DFT results

| crystal | space group | theory | calculated direct band gap [eV] | calculated band gap with SOC [eV] | calculated lowest direct bandgap including spin-orbit interaction [eV] | expt. |
|---|---|---|---|---|---|---|
| BiTaO4 | Cm, #8 | HSE | 4.75 | 3.87 | 4.43 | BiTaO4 (P-1): band gap = 2.77 eV (powder, UV-visible diffuse reflectance); BiTaO4 (phase not stated): band gap = 2.7 eV |